Simulation summary

PBEsol run on PtCu6 in I4/mmm finished: volume per atom = 12 Å^3/atom
r2SCAN run on orthorhombic intermetallic Pd₁₃Cu₃ in Amm2, platinum substitutional on palladium (PtPd) (site 3 of 7), 1-in-26 replacement finished: ΔE_sub = -0.2 eV
HSE12s run on hexagonal MgCuP (magnesium copper phosphide) in P6₃mc, (112̄0) slab, slab thickness = 5.9 Å (remark: doubtful: the cells may differ in a second way, such as a distortion that only some of them made, so their differences needn't come from the stated change) finished: electron affinity (EA) = 3.2 eV
EAM (force field) run on Cu in R-3m finished: volume per atom = 12 Å^3/atom [experimental value: Cu (Fm-3m): volume = 11.81 Å³/atom (diffraction)]